With DFT (r2SCAN), we obtain for a sheet of GeCrTe3 a magnetic moment per atom of 0.60 Bohr magnetons per atom.
Calculations on Se (P3121) (-1% biaxial strain in the (0001) plane) with PBE+D3(BJ) yield an atomic volume of 24.0 A^3/atom. Measurements on unstrained Se (P3221) find a volume of 27.10 Å³/atom (diffraction).
Calculations on Ti3Al (P63/mmc) with DFT (PBEsol) yield an atomic volume of 16.1 A^3/atom. In experiments on Ti3Al (P63/mmc), the volume is 16.72 Å³/atom (300 K, diffraction).
Calculations on delafossite AgScO2 with DFT (r2SCAN) yield a hole effective mass (harmonic mean over directions) of 0.719 m_e.
With DFT (r2SCAN), we obtain for PtIrTa5Nb (Pmm2) an electronic DOS in a window of about ±0.2 eV centered on the Fermi energy of 0.697 states/eV per atom.
With DFT (PBEsol), we obtain for NiCo2Fe (Cmmm) ((001) in-plane biaxial strain of -1.5%) a magnetic moment per atom of 1.65 Bohr magnetons per atom.
Calculations on In6Ga6TeS2Se9 (P31m) (+3.6% biaxial strain in the (0001) plane) with GLLB-SC yield a computed E_g (direct) of 0.335 eV.
Calculations on MoW3O8 (P-6m2) with r2SCAN+rVV10 yield an atomic volume of 11.3 A^3/atom.
Calculations on zinc-blende BeSe (F-43m) (-2% uniaxial strain parallel to [110]) with DFT (PBEsol) yield an elastic strain energy of 3.097 meV/atom and a uniaxial stress σ (positive in tension) of -2.907 GPa.
Calculations on a sheet of VCoS2Br2 (biaxially strained in plane by +1.5%) with RPBE yield a maximum atom-resolved spin moment of 1.649 Bohr magnetons.
Calculations on FeOCl-type ZrNCl with PBE+D3(BJ) yield a total (electronic + ionic) dielectric constant of 17.6.
With MACE-MPA-0+D3(BJ) (machine-learned potential), we obtain for AlGa5As6 (Cm) ((001) in-plane biaxial strain of -0.75%) an atomic volume of 22.6 A^3/atom.
Calculations on rhombohedral AlBiO3 (R3c) ((0001) in-plane biaxial strain of -2.25%) with DFT (PBEsol) yield a conduction-band effective mass of 0.36 m_e.
Calculations on ScGe2SbTe5 (P3m1) with PBE0 yield a computed E_g (direct) of 1.306 eV.
With revPBE, we obtain for Au4NBr (P-43m) (remark: without LO-TO splitting) a highest optical phonon frequency at Γ of 607 cm⁻¹.
With DFT (PBEsol), we obtain for K2SbNbO6 (Pmm2) a computed E_g (direct) of 1.597 eV.
Calculations on IrNiSi2 (Pmn21) with PET-OMat-S (machine-learned potential) yield a formation energy from the elements of -0.60 eV/atom.
Calculations on CuAu-ordered Ga2PAs (P-4m2) with DFT (PBEsol) yield a lowest optical phonon frequency at Γ (imaginary shown as negative) of 85.23 cm⁻¹.
With DFT (PBEsol), we obtain for In3AlB2N6 (Cm) (at 2.5 GPa) a conduction-band effective mass of 0.22 m_e.
Calculations on anti-CdI2-type Ta2C ((0001) in-plane biaxial strain of -1.5%) with DFT (r2SCAN) yield an atomic volume of 13.6 A^3/atom. Experimentally, unstrained Ta2C (P-3m1) has a volume of 13.77 Å³/atom (293 K, diffraction).
With DFT (r2SCAN), we obtain for β-CrPO4 (Cmcm) ((001) in-plane biaxial strain of -1.5%) (remark: not the ground state) a magnetic moment per atom of 0.50 Bohr magnetons per atom.
With DFT (PBEsol), we obtain for HfSi2 (Fddd) an electronic DOS in a window of about ±0.2 eV centered on the Fermi energy of 0.305 states/eV per atom.
With PET-OMat-S (machine-learned potential), we obtain for AlTi2Co (R3m) a second-order elastic constant C11 of 168.2 GPa, a second-order elastic constant C12 of 71.77 GPa, a second-order elastic constant C13 of 74.01 GPa, a second-order elastic constant C33 of 215.7 GPa and a second-order elastic constant C44 of 38.12 GPa.
With MACE-MPA-0 (machine-learned potential), we obtain for Hf3Cr3C4 (P-3m1) (at 5 GPa) an atomic volume of 12.2 A^3/atom.